First-principles data

B1WC predicts that lead tin telluride (PbSnTe2) in P-1 (ordered P-1 structure) has a theoretical energy band gap of 0.7 eV. PBEsol gives intermetallic Mo2Co in I4/mcm (uniaxial [110] strain of -1.5%) a theoretical energy band gap of 0.0 eV. PBEsol gives intermetallic PtZn2Al in P6_3/mmc an average DOS within approximately ±0.2 eV of the Fermi level of 0.222 states/eV per atom. OFR2 predicts that aluminum telluride (AlTe3) in Cmcm (remark: doubtful: it includes the strain energy of another functional's geometry) has an E_form of 0.0 eV atom⁻¹. PET-OMAD-S (machine-learned potential) gives cadmium mercury sulfide (Cd3HgS4) in Amm2 (biaxial ε_∥ = -1.5%, (010) plane) a volume of 26 Å³/atom. MS-B86bl gives CH7B3O in P-1 (remark: doubtful: it includes the strain energy of another functional's geometry) an E_form of -0.1 eV atom⁻¹. r2SCAN predicts that niobium gallium carbide MAX phase has a volume of 14 Å³/atom. HSE06+D3 gives CBrN in I4mm (at 2 GPa) a theoretical energy band gap of 5.9 eV. PBEsol gives ScPdNiGa in F-43m an E_form of -0.7 eV atom⁻¹. MN15-L gives pentaborane in I4mm an average electron effective mass of 1.35 m₀. r2SCAN+D3(BJ) gives C18H10Cl2O2S2 in P-1 (at 4.5 GPa) (remark: doubtful) an average electron effective mass of 4.24 m₀. TASK predicts that Al2BAs3 in Imm2 ([001], [100] shear strain component = +0.75%) has a theoretical energy band gap of 1.4 eV. r2SCAN predicts that intermetallic IrMn3Ag2 in Pm (ε_biax = -3% in the (001) plane, all other strains zero) has a theoretical energy band gap of 0.0 eV. r2SCAN predicts that chalcopyrite zinc silicon phosphide (ε_biax = -2.4% in the (110) plane, all other strains zero) has a hole effective mass m_h* harmonically averaged over directions of 0.288 m₀, an E(ε) − E(0) of 16.62 meV/atom and a mean in-plane normal stress in the tension-positive convention of -6.166 GPa. As measured, unstrained ZnSiP2 (I-42d) has a hole mass of 0.4 m_e (300 K, Hall effect). AM05 gives hafnium boride (Hf3B2) in P4/mbm a theoretical energy band gap of 0.0 eV. rev-vdW-DF2 predicts that titanium palladium sulfide (Ti2PdS6) in P-1 (remark: doubtful: the gap is so narrow that the bands may be inverted) has a hole effective mass m_h* harmonically averaged over directions of 0.959 m₀. PET-OMat-S+D3(BJ) (machine-learned potential) predicts that In4P3As in R3m has a volume of 26 Å³/atom. HSE06 predicts that La3Ni2 in I4/mmm has an E_form of -0.2 eV atom⁻¹. PBEsol predicts that hafnium titanium selenide (HfTi3Se8) in C2/m (biaxial ε_∥ = +0.75%, (001) plane) has an E(ε) − E(0) of 0.621 meV/atom and a mean in-plane normal stress in the tension-positive convention of 0.759 GPa. r2SCAN gives L12 Pt3Fe (uniaxial [111] strain of +1.6%) (remark: not the ground state) a cell length a of 3.900 Å, a ρ of 17.96 g/cm3, a nearest-neighbor distance averaged over all atoms of 2.739 Å, a shortest center-to-vertex distance in the Pt coordination polyhedron of 2.739 Å, a distance from Pt to its farthest first-shell neighbor of 2.776 Å and an average lateral strain of -0.461 %. In the lab, unstrained Pt3Fe (L1_2, Pm-3m) shows a = 3.871 Å. In the lab, unstrained Pt3Fe (isoferroplatinum, Pm-3m) shows a density of 18.42 g/cm³ (calculated from X-ray cell). PBEsol gives Ba2InSbP in P21/m an E_form of -0.8 eV atom⁻¹. SCAN gives intermetallic MgAg5 in P-62m an average DOS within approximately ±0.2 eV of the Fermi level of 0.272 states/eV per atom. LDA predicts that indium monosulfide in P6_3/mmc (at 2 GPa) has a volume of 24 Å³/atom. Experimentally, InS (Pnnm) at ambient pressure has a volume of 23.29 Å³/atom (diffraction). r2SCAN+D3(BJ) gives C3H7PO2 in P-1 (at 2 GPa) (remark: doubtful) an average electron effective mass of 5.38 m₀. PBEsol gives intermetallic La4Ir3Zn in Pmm2 a volume of 24 Å³/atom. PBEsol gives Ag9Cu in C2/m (+2% uniaxial strain along [001], other dimensions held) an average DOS within approximately ±0.2 eV of the Fermi level of 0.244 states/eV per atom, an E(ε) − E(0) of 3.260 meV/atom and a stress along the uniaxial loading direction (positive for tension) of 3.262 GPa. MACE-MPA-0 (machine-learned potential) predicts that Ba2SiO2S2 in P2_1/m has a volume of 23 Å³/atom. HSE06+D3 gives C2H6N10S2 in P-1 (+0.5% biaxial strain in the (001) plane) a volume of 11 Å³/atom. r2SCAN+D4 gives magnesium zinc oxide (MgZn3O4) in Pmc2_1 ([010], [001] shear strain component = +4.5%) a hole effective mass m_h* harmonically averaged over directions of 0.885 m₀, an E(ε) − E(0) of 3.169 meV/atom and a shear component of the stress tensor of 1.859 GPa. PBEsol gives Al2In3N4As in Imm2 (biaxial ε_∥ = +1.6%, (001) plane) a theoretical energy band gap of 0.0 eV. PET-OMAD-S (machine-learned potential) gives GeSc2S4 in I-4m2 a min. optical phonon freq. at Γ (imag. as negative) of 59.49 cm⁻¹. PBEsol gives yttrium fluorosulfide in P4/nmm (lattice parameters set to NdSF values) a photon energy at which the absorption coefficient reaches 10 μm⁻¹ of 3.431 eV, a reflectance at 589 nm of 21.56 %, an optical constant n at 589 nm of 2.730, an extinction coefficient k at 589 nm of 0.096, an optical constant n at 193 nm of 1.622 and an extinction coefficient k at 193 nm of 2.307.